Computed values

DFT-PBE run on ZnAl2O4 spinel (Fd-3m) finished: mean atomic volume = 9.8 A^3/atom [measured: volume 9.44 Å³/atom (diffraction)]
DFT-PBE run on Ta2GaC MAX phase (P63/mmc), +0.5% uniaxial strain along [0001] finished: mean atomic volume = 14.4 A^3/atom
PW91 run on rhombohedral In1 N2 Sc1 (R-3m), +0.8% biaxial strain in the (0001) plane finished: mean atomic volume = 12.5 A^3/atom
PET-OMat-S (machine-learned potential) run on cubic Ba1 Ca1 O6 Ti2 (Fm-3m) finished: mean atomic volume = 12.5 A^3/atom
DFT-PBE run on Na7Mn2Sb5 (P21/m) finished: mean atomic volume = 27.0 A^3/atom
DFT (LDA) run on hexagonal Al5 W1 (P6322) finished: mean atomic volume = 14.9 A^3/atom
PET-MAD-S 1.6 (machine-learned potential) run on trigonal Al2 C2 Hf3 Ti1 (P3m1), +0.75% biaxial strain in the (10-10) plane finished: mean atomic volume = 15.9 A^3/atom
AM05 run on Pt2Cu3 (P-3m1) finished: mean atomic volume = 14.7 A^3/atom
DFT-PBE run on cubic In1 Si1 (Pm-3m) finished: mean atomic volume = 21.3 A^3/atom
DFT-PBE run on face-centered cubic Au finished: mean atomic volume = 17.9 A^3/atom [measured: volume 16.96 Å³/atom (diffraction)]
DFT-PBE run on monoclinic C4 Ta2 Ti1 V1 (P2/m), +2% biaxial strain in the (001) plane finished: mean atomic volume = 10.7 A^3/atom
DFT-PBE run on HfTa3Si4 (Pmm2) finished: mean atomic volume = 16.6 A^3/atom
CHGNet 0.3.0 (machine-learned potential) run on Mn2SeSO8 (Amm2), +1% biaxial strain in the (001) plane finished: mean atomic volume = 13.4 A^3/atom
DFT-PBE run on rhombohedral FeF3 (R-3c) finished: mean atomic volume = 14.3 A^3/atom [measured: volume 12.98 Å³/atom (diffraction)]
PET-MAD-S 1.6 (machine-learned potential) run on monoclinic C6 Si5 Sn1 (Pm), +0.75% biaxial strain in the (001) plane finished: mean atomic volume = 11.4 A^3/atom
DFT-r2SCAN run on alpha-Zr (P63/mmc), -3.6% biaxial strain in the (0001) plane finished: mean atomic volume = 22.5 A^3/atom [measured: unstrained Zr (P63/mmc): volume 23.28 Å³/atom (diffraction)]
AM05 run on nickeline (NiAs), at 10 GPa finished: mean atomic volume = 13.0 A^3/atom [measured: NiAs (P63/mmc) at ambient pressure: volume 14.07 Å³/atom (diffraction)]
SevenNet-0 (machine-learned potential) run on tetragonal Ba1 O6 Pb1 Ti2 (P4/mmm) finished: mean atomic volume = 12.8 A^3/atom
AM05 run on rhombohedral Al4 As1 In4 P4 Sb3 (R3m), +1% biaxial strain in the (0001) plane finished: mean atomic volume = 26.9 A^3/atom
DFT-PBE run on trigonal C2 Nb1 Si1 (P3m1) finished: mean atomic volume = 12.4 A^3/atom
PBE+D3(BJ) run on tetragonal Ca5 Ge3 H1 (I4/mcm) finished: mean atomic volume = 23.7 A^3/atom
SevenNet-l3i5 (machine-learned potential) run on cubic Pd3 Ru1 (Pm-3m) finished: mean atomic volume = 15.0 A^3/atom
MACE-MPA-0 (machine-learned potential) run on monoclinic Co1 Pt2 Ru1 Si4 (Pm), at 12 GPa finished: mean atomic volume = 13.4 A^3/atom
PET-MAD-S 1.6 (machine-learned potential) run on TiSi2C3 (P3m1), at 20 GPa finished: mean atomic volume = 9.9 A^3/atom
DFT-PBE run on antiperovskite Fe3RhN (Pm-3m), +0.5% biaxial strain in the (001) plane finished: mean atomic volume = 11.5 A^3/atom
SevenNet-l3i5 (machine-learned potential) run on tetragonal Al1 O6 Sm2 Ti1 (P4/mmm) finished: mean atomic volume = 11.3 A^3/atom
PET-OMAD-S (machine-learned potential) run on rhombohedral Ga2 S1 Te1 (R-3m) finished: mean atomic volume = 21.0 A^3/atom
MACE-MPA-0 (machine-learned potential) run on monoclinic O4 Si1 Sn1 (C2) finished: mean atomic volume = 18.8 A^3/atom
DFT-r2SCAN run on hexagonal Ge1 Ti1 (P63/mmc) finished: mean atomic volume = 17.9 A^3/atom
PET-OMat-S (machine-learned potential) run on beta-tin Si finished: mean atomic volume = 15.3 A^3/atom [measured: Si (Fd-3m): volume 20.02 Å³/atom (diffraction)]
optB88-vdW run on fluorite CeO2 (Fm-3m), at 16 GPa finished: mean atomic volume = 12.6 A^3/atom [measured: CeO2 (Fm-3m) at ambient pressure: volume 13.18 Å³/atom (298 K, diffraction)]
RPBE run on monoclinic Ge1 Hf1 Si1 Zr1 (Pm) finished: mean atomic volume = 18.5 A^3/atom